Simulation summary

When the (11-20) surface of Mo3CrN4 (P-6m2) (7.0 Å film) is calculated with r2SCAN meta-GGA (remark: doubtful), the vacuum work function is 4.27 eV.

When a sheet of 1T-TaS2 (P-3m1) (4 layers) is calculated with PBE+D3(BJ), the vacuum work function is 5.09 eV. In the lab, TaS2 (P-3m1) shows a work function of 5.2 eV.

When Ge4 Mo1 V1 (100) (P21/m) (6.3-Å-thick slab) is calculated with DFT (PBEsol), the vacuum work function is 4.70 eV.

We ran DFT (PBE) on the (0001) surface of Rh2O3 (R-3c) (4.7 Å film) and found that its vacuum work function is 5.20 eV.